- tricalcium uranate (Ca₃UO₆) in R3̄, Sc(Ca), 1/12 substitution: r2SCAN meta-GGA calculated widest gap near the Fermi level 2.250 eV, calculated gap between filled and empty levels 0.000 eV
- Sc2InAl3N6 in P-3m1, B substituting for Al (site 2 of 2), 1 in 12: r2SCAN meta-GGA calculated widest gap near the Fermi level 0.834 eV, calculated gap between filled and empty levels 0.834 eV
- Ga8TeSe6S in P3m1, neutral Se vacancy (site 2 of 6), 48-atom cell: HSE06+D3(BJ) calculated widest gap near the Fermi level 0.703 eV, calculated gap between filled and empty levels 0.703 eV
- Ba₄Bi₂O in P2₁/m: HSE06 hybrid DFT calculated widest gap near the Fermi level 0.950 eV, calculated gap between filled and empty levels 0.950 eV
- Cd₃Zn₂S₄Te in Imm2, neutral V(Cd) (site 1 of 3), 30 atoms/cell: HSE06 hybrid DFT calculated widest gap near the Fermi level 1.605 eV, calculated gap between filled and empty levels 1.605 eV
- GeBi₄Te₇ in P3̄m1: r²SCAN+rVV10 calculated widest gap near the Fermi level 0.783 eV, calculated gap between filled and empty levels 0.783 eV; vs observed: band gap 0.22 eV (0 K, intrinsic conductivity against temperature)
- CaRuO₄ in I4₁, neutral Oᵢ, 24 atoms/cell: DFT (PBEsol) (remark: doubtful) calculated widest gap near the Fermi level 0.661 eV
- AgCuHgGeSe4 in I-4, neutral Cu vacancy, 32-atom cell: HSE06 hybrid DFT calculated widest gap near the Fermi level 0.610 eV, calculated gap between filled and empty levels 0.000 eV
- CdI₃ in C2: HSE06 hybrid DFT calculated widest gap near the Fermi level 2.831 eV, calculated gap between filled and empty levels 2.831 eV
- SrAl₂Se₂Te₂ in Cccm, neutral Se(Te), 28 atoms/cell: DFT (PBEsol) calculated widest gap near the Fermi level 2.077 eV, calculated gap between filled and empty levels 2.077 eV
- Si₃Ge₂Sn in Cm, Ga(Sn) (next to 4 Ge), 1/6 substitution: HSE06 hybrid DFT calculated widest gap near the Fermi level 0.235 eV, calculated gap between filled and empty levels 0.000 eV
- Ba₆SSe₅ in C2/m, Sb(Se) (site 2 of 3), 1/20 substitution: HISS (remark: doubtful) calculated widest gap near the Fermi level 1.221 eV
- In₆Ga₂Se₇S in P3m1, neutral S(Ga) (next to 1 In and 3 S), 48 atoms/cell: HSE06+D3(BJ) calculated widest gap near the Fermi level 1.050 eV, calculated gap between filled and empty levels 0.000 eV
- NaRhS₂ in R3̄m: HISS calculated widest gap near the Fermi level 2.764 eV, calculated gap between filled and empty levels 2.764 eV
- InGa₇AsP₇ in Pm, pair arrangement: intermediate: SCAN0 calculated widest gap near the Fermi level 2.767 eV, calculated gap between filled and empty levels 2.767 eV
- Nb₂Si₂₅C₂₇ in R3m, dopants on mutually distant sites: DFT-LDA (remark: doubtful: the moment doesn't fit the electron count, so bands are partly filled on this k-mesh) calculated widest gap near the Fermi level 1.409 eV, calculated gap between filled and empty levels 0.000 eV
- HfPtS₂Se₂ in P3m1, Te(Se) (next to 3 Pt), 1/8 substitution: r²SCAN0 calculated widest gap near the Fermi level 1.677 eV, calculated gap between filled and empty levels 1.677 eV
- Hf₃ZrS₇Se in P3m1, Sn(Hf) (site 2 of 3), 1/12 substitution: DD-r²SCANH calculated widest gap near the Fermi level 0.635 eV, calculated gap between filled and empty levels 0.635 eV
- YScN₂ in C2: HSEsol calculated widest gap near the Fermi level 0.886 eV, calculated gap between filled and empty levels 0.886 eV
- BaInVF₆ in P3m1, neutral Cuᵢ, 27 atoms/cell: HSE06 hybrid DFT (remark: doubtful) calculated widest gap near the Fermi level 2.021 eV
- InGa₃P₄ in Amm2, Te(P) (next to 4 Ga), 1/16 substitution: optB86b-vdW calculated widest gap near the Fermi level 0.963 eV, calculated gap between filled and empty levels 0.000 eV
- NiPbF6 in R-3, Sn substituting for Pb, 1 in 4: r2SCAN meta-GGA calculated widest gap near the Fermi level 1.273 eV, calculated gap between filled and empty levels 1.273 eV
- SnGe₃O₈ in Pmmm, Al(Ge) (site 3 of 3), 1/9 substitution: DFT-LDA calculated widest gap near the Fermi level 1.466 eV, calculated gap between filled and empty levels 0.000 eV
- hafnium(IV) nitride (Hf₃N₄) in C2/m: N12 calculated widest gap near the Fermi level 0.985 eV, calculated gap between filled and empty levels 0.985 eV; vs observed: Hf3N4 (cubic Th3P4 type, I-43d): band gap 1.8 eV (nearly direct; spectroscopy combined with theory, soft X-ray spectroscopy)